With DFT (r2SCAN), we obtain for a two-dimensional structure of TaWS3Se an a-axis lattice constant of 3.301 angstrom, a cell length b of 5.729 angstrom and an out-of-plane distance between the outermost atoms of 3.247 angstrom.

Calculations on Bi substituting for Se (3-fold site) in TiSe5 (space group Cmcm) (5% Bi) with r2SCAN+D3(BJ) yield an a-axis lattice constant of 3.538 angstrom, a cell length b of 13.55 angstrom, a cell parameter along the c axis of 12.20 angstrom, an avg. dopant–NN distance (3 neighbors) of 2.853 angstrom and a volume change per atom of 0.820 %.

In the lab, Ta2Co (I4/mcm) shows a = 6.116, c = 4.969 Å (diffraction). Calculations on Ta2Co intermetallic (space group I4/mcm) with DFT (r2SCAN) yield an a-axis lattice constant of 6.080 angstrom, a cell parameter along the c axis of 4.965 angstrom, a mass density of 15.23 g/cc, a mean nearest-neighbor separation of 2.559 angstrom and a Ta–neighbour distance averaged over the 15 closest atoms of 2.970 angstrom.

Calculations on a boron atom occupying a tellurium lattice site (site 2 of 2) in ScTe (scandium telluride) (space group P6_3/mmc) (on 1 of 16 sublattice sites) with DFT (r2SCAN) yield an a-axis lattice constant of 4.100 angstrom, a cell parameter along the c axis of 13.74 angstrom, an avg. dopant–NN distance (6 neighbors) of 2.491 angstrom and a volume change per atom of -1.573 %.